DFT results

Q: What does MACE-MPA-0 (machine-learned potential) give for the cobalt palladium silicide CoPdSi2 [P4mm]?
A: The bulk modulus is 154 GPa.

Task: estimate the BEEF-vdW result for Ag2CdSTe [P3m1] (remark: without LO-TO splitting).
Answer: highest zone-center phonon frequency 247 cm-1

Q: What does r²SCAN+D3(BJ) give for Ti4GeSe10 [P-3m1]?
A: The volume is 22 Å³/atom.

Q: What does r2SCAN give for Cd3BeTeSe3 [R3m]?
A: The formation energy is -0.7 eV/atom.

Task: estimate the LDA result for Co4Pt5Cu intermetallic [P4/mmm].
Answer: lowest optical phonon at the zone centre (negative if imaginary) 48.16 cm⁻¹

Q: What does r2SCAN give for the strontium magnesium sulfide SrMgS2 [Pmmn]?
A: The formation energy is -2.0 eV/atom.

Q: What does r²SCAN+D3(BJ) give for C7H5Br2NO2 [P-1] (-1% [001] uniaxial strain)?
A: The volume is 12 Å³/atom.
Experiment gives unstrained C7H5Br2NO2 (P-1) a volume of 12.35 Å³/atom (293 K, diffraction).

Task: estimate the HSE06 result for 1T-PdSe2 [P-3m1].
Answer: volume 20 Å³/atom
Experiment gives PdSe2 (Pbca) a volume of 21.20 Å³/atom (diffraction).